ordered InP$_{0.25}$As$_{0.75}$ [Cmm2], biaxially strained by +1.2% in the (100) plane
functional: DFT-PBE
volume: 29.2 Å³ per atom

VGeAl [Fdd2]
functional: AM05
energy of formation: -0.29 eV per atom

TiHfPbSrO$_{6}$ [I-4], biaxially strained by +1% in the (100) plane
functional: DFT-PBE
volume: 13.4 Å³ per atom

Ga$_{2}$InAs$_{3}$ [Imm2], biaxially strained by +1% in the (010) plane
functional: DFT-PBEsol
lattice constant a: 4.139 Å
lattice constant b: 12.22 Å
lattice constant c: 5.864 Å
density: 5.363 g/cm³
mean distance to the nearest neighbour: 2.484 Å
shortest distance from As to its first shell of neighbours: 2.456 Å

TlCu$_{2}$Se$_{2}$O$_{10}$ [C2/m]
functional: DFT-PBEsol
remark: doubtful
net moment: 0.00 μB per atom

rutile-type ZrO$_{2}$ [P4$_{2}$/mnm], biaxially strained by +3.6% in the (001) plane
functional: rigid-ion Morse (force field)
lowest optical phonon at the zone centre (negative if imaginary): 193.2 cm⁻¹

ordered In$_{0.5}$Ga$_{0.5}$Se$_{0.5}$Te$_{0.5}$ [R3m], biaxially strained by -2% in the (0001) plane
functional: PBE+D3(BJ)
energy relative to the unstrained cell: 5.655 meV/atom
mean in-plane stress, positive in tension: -1.532 GPa

CoAlF₅ [Immm]
functional: MACE-MPA-0 (machine-learned potential)
volume: 12.0 Å³ per atom

AlInMgO$_{4}$ [Imma], uniaxial strain ∥ [001]: +1%
functional: HSE06@PBE
computed smallest direct gap: 4.286 eV

NiTiF6 [Fm-3m], on the lattice of NiZrF6
functional: PET-OMat-S (machine-learned potential)
shear modulus (Hill average): 28.10 GPa
Young's modulus (Hill average): 69.78 GPa
elastic constant C11: 95.58 GPa
elastic constant C12: 19.69 GPa
elastic constant C44: 22.95 GPa

Fe3Co2Ni [P4/mmm], +2% uniaxial strain along [001]
functional: EAM (force field)
energy relative to the unstrained cell: 0.806 meV/atom
uniaxial stress, positive in tension: 1.114 GPa

NiHfGe$_{2}$ [Pmc2$_{1}$], biaxially strained by +1.5% in the (001) plane
functional: DFT (LDA)
density of states within about 0.2 eV of the Fermi level: 0.569 states/eV per atom

ordered PbS$_{0.5}$Se$_{0.5}$ [R-3m]
functional: PET-OMAD-S (machine-learned potential)
energy of formation: -0.54 eV per atom

ordered AlTe$_{0.25}$Se$_{0.5}$S$_{0.25}$ [P3m1]
functional: PBE+D4
hole mass (harmonic mean over directions): 0.309 m_e
shear modulus (Hill average): 19.46 GPa
Young's modulus (Hill average): 48.73 GPa
elastic constant C11: 93.38 GPa
elastic constant C12: 24.25 GPa

In$_{2}$Fe$_{3}$Ba$_{3}$ [P6$_{3}$/mmc]
functional: DFT-PBE
largest spin moment on one atom: 2.360 μB

AlGaNP [R3m]
functional: DFT-PBEsol
volume: 15.1 Å³ per atom

CO2 [P6222]
functional: DFT-PBEsol
lowest optical phonon at the zone centre (negative if imaginary): -245.3 cm⁻¹

Cs$_{3}$SbAsBr$_{9}$ [P3m1]
functional: TPSS
volume: 40.0 Å³ per atom

Hf2Zr3Ti3N8 [P2/m]
functional: DFT-PBEsol
shortest distance from N to its first shell of neighbours: 2.117 Å
longest distance from N to its first shell of neighbours: 2.301 Å

Mn2Fe3Ni5 [P2/m], +1.5% biaxial strain in the (001) plane
functional: MACE-MPA-0 (machine-learned potential)
volume: 11.8 Å³ per atom

Hg$_{2}$K [Imma], uniaxial strain ∥ [100]: +2.4%
functional: DFT-PBE
remark: doubtful
volume: 34.7 Å³ per atom
observed: unstrained Hg2K (Imma): volume 30.55 Å³/atom (diffraction)

K2PdC2 [P-3m1], -0.75% biaxial strain in the (10-10) plane
functional: DFT (r2SCAN)
remark: doubtful
hole mass (harmonic mean over directions): 0.726 m_e

NiPd$_{2}$PtSi$_{4}$ [Pm]
functional: MACE-MPA-0 (machine-learned potential)
lowest optical phonon at the zone centre (negative if imaginary): 68.78 cm⁻¹

Zn$_{3}$Mn [P6$_{3}$/mmc]
functional: DFT-PBEsol
volume: 13.2 Å³ per atom
observed: Zn3Mn (Pm-3m): volume 14.38 Å³/atom (diffraction)

CaCO$_{3}$ [Pnma], +1.6% biaxial strain in (001), no Poisson relaxation
functional: DFT (r2SCAN)
mean electron mass: 1.35 electron masses

Al$_{7}$P$_{2}$As$_{5}$ [R3m]
functional: DFT-PBEsol
computed band gap: 1.27 eV

Pb4SSe2Te [R3m], +0.5% biaxial strain in the (0001) plane
functional: DFT-PBE
remark: doubtful
hole mass (harmonic mean over directions): 0.141 m_e

gray Se
functional: DFT-PBE
remark: doubtful: it relaxed to a cell whose proportions differ from the given one's by over 8%
volume: 26.4 Å³ per atom
observed: volume 27.26 Å³/atom (diffraction)

Ni3Sn2Sb2 [C2/m], +2% biaxial strain in the (001) plane
functional: DFT-PBE
lattice constant a: 12.59 Å
lattice constant b: 4.177 Å
lattice constant c: 5.217 Å
density: 8.163 g/cm³
mean distance to the nearest neighbour: 2.622 Å
shortest distance from Sn to its first shell of neighbours: 2.666 Å

Tl2CdGeTe4 [I-42m], +2% uniaxial strain along [001]
functional: DFT-PBE
remark: without LO-TO splitting
top optical phonon: 205 cm⁻¹

Sn5MgO6 [P4mm]
functional: rev-vdW-DF2
energy of formation: -1.61 eV per atom

PdCoRuSi$_{6}$ [P3m1]
functional: PET-OMat-S (machine-learned potential)
lowest optical phonon at the zone centre (negative if imaginary): 70.24 cm⁻¹